First-principles data

At the DFT-HSE06 level, CuHg2AlSe3S (Cm, #8) shows a harmonic mean of the directional hole effective masses of 0.282 m0 and an alloy formation enthalpy from the I-42m parent compounds CuHg2AlS4 and CuHg2AlSe4 of 2.992 meV atom⁻¹.

According to DFT-HSE06, CuCd2InSe4 (Cm) has a calculated minimum vertical band gap of 0.718 eV. As measured, CuCd2InSe4 (alloy, F-43m) has a band gap of 1.05 eV.

According to AM05, RuNiCuAl2 (I4mm, #107) (+2.4% uniaxial strain along [110], other dimensions held) has a calculated E_gap of 0.00 eV.

According to DFT-r2SCAN, Mg3Pt2ZnGa3 (P-62m) has an average volume per atom of 16.2 Å³ per atom.

At the DFT-r2SCAN level, silica (SiO2) (C2, #5) (+1.5% uniaxial strain along [100]) shows a length of lattice vector a of 7.716 Å, a b of 11.88 Å, a lattice constant c of 4.910 Å, a ρ_calc of 1.946 g/cm^3, a mean nearest-neighbor separation of 1.614 Å and a min. O–1NN distance of 1.604 Å. When unstrained SiO2 (hexagonal quartz-like) is measured, the density is 2.65 g/cm³.

According to evGW0@r2SCAN, CdZn3S4 (P-4m2) has a calculated E_gap of 3.16 eV. Experimentally, Cd0.25Zn0.75S (alloy, P63mc) has a band gap of 3.2 eV (film, optical absorption).

According to DD-RSH-CAM, ScZn2BiO6 (R3, #146) has a calculated E_gap of 4.04 eV.

At the DFT-PBEsol level, Mg2CdHgZn2Te6 (P2, #3) (remark: without LO-TO splitting) shows a top zone-centre optical mode of 265 cm^-1.

At the DFT-PBEsol level, Ta2W (C2/m, #12) shows an avg. NN distance at the Ta site (14 neighbors) of 2.993 Å.

At the HSEsol level, Ta2CrIr (P4/mmm, #123) (at 16 GPa) shows a calculated E_gap of 0.00 eV.

At the PET-OMAD-S (machine-learned potential) level, beta-lead fluoride shows an incompressibility of 68 GPa. When it is measured, the bulk modulus is 60.7 GPa (β).

At the WC level, hexagonal tantalum disilicide shows a density of electronic states g(E) within roughly 0.2 eV on either side of the Fermi level of 0.369 states/eV per atom.

According to DFT-r2SCAN, MgGeP2O8 (C2/m) has an electron band mass of 0.58 m0.

According to DFT-HSE06, inverse Heusler Fe2CoSi (F-43m) (remark: doubtful: the run may have ended in a false, metastable or unconverged electronic or spin state) has a lowest q = 0 optical phonon frequency ν_opt (minus sign if imaginary) of -374.3 cm^-1.

At the DFT-PBEsol level, Sc2HfZnN (P4/mmm) shows a bulk resistivity × MFP, basal plane of 23.69 10⁻¹⁶ Ω m², an out-of-plane (c-axis) ρλ product of 15.16 10⁻¹⁶ Ω m², a VRH Poisson's ratio of 0.201, a vL (polycrystal) of 6.096 km/s, a transverse acoustic velocity vT in polycrystalline form of 3.728 km/s and a θD from elastic constants of 483.0 K.

At the DFT-HSE06 level, Hf4AlPC2 (P-6m2, #187) (on the lattice of Hf4InPC2) shows a lowest q = 0 optical phonon frequency ν_opt (minus sign if imaginary) of 66.76 cm^-1.

According to DFT-PBEsol, Ga7NP3As3 (R3m, #160) has a C44 of 41.39 GPa, a VRH Poisson's ratio of 0.279, an empirical Vickers hardness estimate of 6.376 GPa, a vL (polycrystal) of 5.312 km/s, a transverse acoustic velocity vT in polycrystalline form of 2.939 km/s and a θD from elastic constants of 359.8 K.

At the sX-LDA level, SnTiSSe3 (P3m1, #156) shows a calculated minimum vertical band gap of 0.835 eV.

According to DFT (LDA), ordered AlSb0.75As0.25 (P2_1, #4) (remark: doubtful: it includes the strain energy of another functional's geometry) has an E_f of -0.13 eV atom⁻¹.

At the DFT-r2SCAN level, HfTiTa2Ge2 (I4mm, #107) shows a length of lattice vector a of 3.826 Å, a lattice constant c of 14.49 Å, a ρ_calc of 11.48 g/cm^3, a mean nearest-neighbor separation of 2.701 Å and a mean nearest-neighbour (NN) distance of hafnium for a coordination number of 5 of 2.744 Å.

According to DFT-PBEsol, BaPdHgGa (R3m, #160) has an E_f of -0.52 eV atom⁻¹.

At the SevenNet-0 (machine-learned potential) level, La2Co3AgSi4 (C222, #21) shows a θD from elastic constants of 299.8 K.

According to PET-OMat-S (machine-learned potential), K3InBr4 (I4/mmm) has a C44 of 4.81 GPa, a VRH Poisson's ratio of 0.284, a vL (polycrystal) of 2.821 km/s, a transverse acoustic velocity vT in polycrystalline form of 1.549 km/s and a θD from elastic constants of 153.4 K.

According to rMS-RPBEl, Nb2WB6 (R-3m, #166) (on the lattice of Mo2WB6) has a density of electronic states g(E) within roughly 0.2 eV on either side of the Fermi level of 0.387 states/eV per atom.

At the DFT-HSE06 level, KCuInGaTe4 (I-4, #82) (remark: doubtful: it relaxed to a cell whose proportions differ from the given one's by over 8%) shows a calculated minimum vertical band gap of 1.002 eV and a harmonic mean of the directional hole effective masses of 0.422 m0.

According to DFT-r2SCAN, Rh3Ag (Cmmm, #65) has an average volume per atom of 14.5 Å³ per atom.

According to HSE12s, Ag2HgSiS2Se2 (Fmm2) has a calculated minimum vertical band gap of 1.431 eV.

According to DFT-HSE06, In4Al3P2Sb5 (R3m) has an E_f of -0.24 eV atom⁻¹.

According to DFT-r2SCAN, Lu2AlInO6 (P21/c) has an E_f of -3.18 eV atom⁻¹.

At the rVV10 level, Zr2TiTe6 (P-3m1, #164) shows an average volume per atom of 30.2 Å³ per atom.

According to WC, zirconium disilicide (ZrSi2) (Cmcm, #63) (+3% uniaxial strain along [100], other dimensions held) has a density of electronic states g(E) within roughly 0.2 eV on either side of the Fermi level of 0.290 states/eV per atom.

According to DFT-PBEsol, NbZr3N4 (Pmmm, #47) has an average volume per atom of 11.5 Å³ per atom.